{"formula": "Fe7Ni3", "sg": "C2/m", "case": "+2% strain along the [001] axis, no transverse cell relaxation", "xc": "DFT (PBEsol)", "mean nearest-neighbour distance [Å]": 2.458, "shortest Ni–neighbor distance in the first coordination shell [Å]": 2.458, "longest Ni bond length in the first coordination shell [Å]": 2.561}
{"formula": "NiIr7", "sg": "I4/mmm", "xc": "r2SCAN meta-GGA", "N(E) within ~0.2 eV of EF [states/eV per atom]": 1.133, "arithmetic mean of the Voigt and Reuss shear moduli [GPa]": 198.6, "Young's modulus (Voigt–Reuss–Hill average) [GPa]": 502.1, "elastic modulus C11 [GPa]": 563.8, "elastic modulus C12 [GPa]": 258.2, "elastic modulus C13 [GPa]": 246.8}
{"formula": "HfZr2N", "sg": "Cmc2_1", "case": "(010) plane strained biaxially by -4.5%, remaining dimensions unchanged", "xc": "PET-OMat-S (machine-learned potential)", "strain energy Es [meV atom⁻¹]": 72.89, "average in-plane stress (σxx + σyy)/2 (tensile > 0) [GPa]": -16.07}
{"formula": "CuGaS2", "sg": "Ima2", "xc": "SevenNet-0 (machine-learned potential)", "E_form [eV per atom]": -0.54}
{"formula": "P", "sg": "P4_2/mnm", "xc": "r2SCAN+rVV10", "average volume per atom [A^3/atom]": 18.7, "experiment": "P (Cmce): volume 19.03 Å³/atom (293 K, diffraction)"}
{"formula": "SrY3Mg4", "sg": "P4/mmm", "xc": "vdW-DF-cx", "B0 [GPa]": 37}
{"formula": "Ge2C3", "sg": "R3m", "case": "pressure: 2 GPa", "xc": "DFT (PBEsol)", "average volume per atom [A^3/atom]": 10.8}
{"formula": "CoAs", "sg": "P6_3/mmc", "xc": "DFT-LDA", "average volume per atom [A^3/atom]": 12.9, "experiment": "CoAs (Cmcm): volume 13.43 Å³/atom (diffraction)"}